First-principles data

We ran DFT (r2SCAN) on KRuO$_3$ in R-3 and found that its theoretical E$_{gap}$ is 0.90 eV.
When NbTeBr$_3$ in P2/c is calculated with DD-r2SCANH with spin-orbit coupling, the theoretical E$_{gap}$ is 1.90 eV.
When Cs2AuOF in Cmcm is calculated with hybrid DFT (HSE06), the theoretical E$_{gap}$ is 2.55 eV.
We ran DFT (r2SCAN) on ilmenite-type MnSnO$_3$ and found that its theoretical E$_{gap}$ is 0.99 eV.
We ran hybrid DFT (HSE06) on NaBeF$_3$ in Pbcm and found that its theoretical E$_{gap}$ is 9.44 eV.
When Dy4N2Se3 in C2/m is calculated with hybrid DFT (HSE06) (remark: 4f levels left out), the theoretical E$_{gap}$ is 2.22 eV.
We ran DFT (r2SCAN) on RbNbS$_2$ in P6$_3$/mmc and found that its theoretical E$_{gap}$ is 0.70 eV.
We ran hybrid DFT (HSE06) on LiCuRu2O6 in Immm and found that its theoretical E$_{gap}$ is 0.00 eV.
We ran hybrid DFT (HSE06) on Tb$_4$N$_2$Se$_3$ in C2/m (remark: 4f levels left out) and found that its theoretical E$_{gap}$ is 2.18 eV.
Measurements on Cs2LiVO4 (Cmc21) find an optical gap of 3.7 eV (at an unstated temperature, by diffuse reflectance, on a polycrystalline sample). We ran DFT (r2SCAN) on Cs2LiVO4 in F-43m and found that its theoretical E$_{gap}$ is 4.24 eV.
We ran hybrid DFT (HSE06) on Au$_2$IBr in P4$_2$cm and found that its theoretical E$_{gap}$ is 2.16 eV.
When CaGeSi$_3$ in P6$_3$mc is calculated with DFT (r2SCAN), the theoretical E$_{gap}$ is 0.00 eV.
When C$_4$N$_4$Se in P2$_1$/m is calculated with r2SCAN+D4, the theoretical E$_{gap}$ is 2.96 eV.
We ran hybrid DFT (HSE06) on LiCdBO3 in P-6 and found that its theoretical E$_{gap}$ is 3.89 eV.
We ran r2SCAN+rVV10 on CdAu$_2$O$_2$ in I4$_1$/amd and found that its theoretical E$_{gap}$ is 0.18 eV.
We ran GW (G0W0 from HSE06) on BaBiF$_6$ in P1 and found that its theoretical E$_{gap}$ is 4.48 eV.
When SrI$_2$ in Pnma is calculated with r2SCAN+rVV10, the theoretical E$_{gap}$ is 4.13 eV.
We ran DFT (r2SCAN) on GdMg$_2$P$_2$ in P-3m1 and found that its theoretical E$_{gap}$ is 0.00 eV.
We ran DFT-PBE on Zr$_6$RuTe$_2$ in P-62m and found that its theoretical E$_{gap}$ is 0.00 eV.
Measurements on CdSiAs2 (I-42d) find a band gap of 1.6 eV (chalcopyrite, 298 K). When chalcopyrite CdSiAs$_2$ in I-42d is calculated with hybrid DFT (HSE06), the theoretical E$_{gap}$ is 1.43 eV.
Measurements on P3N5 (amorphous) find an optical gap of 5.1 eV (film, approximate value). We ran DFT (r2SCAN) on P$_3$N$_5$ in Pbam and found that its theoretical E$_{gap}$ is 2.09 eV.
We ran r2SCAN+rVV10 on ZrCl3 in Pmmn and found that its theoretical E$_{gap}$ is 0.49 eV.
We ran DFT (r2SCAN) on SrCa3Mg2P4 in P21 and found that its theoretical E$_{gap}$ is 1.85 eV.
We ran DFT-PBE on BaCa$_4$Mg$_4$In in P4/m and found that its theoretical E$_{gap}$ is 0.00 eV.
We ran hybrid DFT (HSE06) on Tl$_2$Ca$_3$(CN$_2$)$_4$ in P-3m1 and found that its theoretical E$_{gap}$ is 2.74 eV.
As measured, Cs2Te (Pnma) has a band gap of 3.2 eV (p-type). We ran hybrid DFT (HSE06) on Cs$_2$Te in Pnma and found that its theoretical E$_{gap}$ is 2.65 eV.
When Sr2Fe2O5 (Ima2) is measured, the band gap is 2.0 eV (film, optical transmission edge). We ran hybrid DFT (HSE06) on Sr$_2$Fe$_2$O$_5$ in Cmmm and found that its theoretical E$_{gap}$ is 3.50 eV.
We ran DFT-PBE on TbB$_2$H$_2$ in P-3m1 (remark: 4f levels left out) and found that its theoretical E$_{gap}$ is 0.00 eV.
We ran hybrid DFT (HSE06) on AgAu$_2$I$_3$ in Cmc2$_1$ and found that its theoretical E$_{gap}$ is 2.03 eV.
We ran DFT (r2SCAN) on RhO(OH) in Pmn21 and found that its theoretical E$_{gap}$ is 1.33 eV.
We ran GW (G0W0 from r2SCAN) on erbium niobate (ErNbO4) in C2/c (remark: 4f levels left out) and found that its theoretical E$_{gap}$ is 5.76 eV.
We ran DFT (r2SCAN) on Ba2SbAs in P212121 and found that its theoretical E$_{gap}$ is 0.68 eV.